First-principles data

| compound | symmetry | case | method | ionisation energy [eV] | measured |
|---|---|---|---|---|---|
| rhombohedral germanium selenide | R3̄m | 2D form, 2L | LDA | 4.58 | GeSe (orthorhombic (GeS-type, Pnma)): ionisation energy 5.47 eV (photoemission) |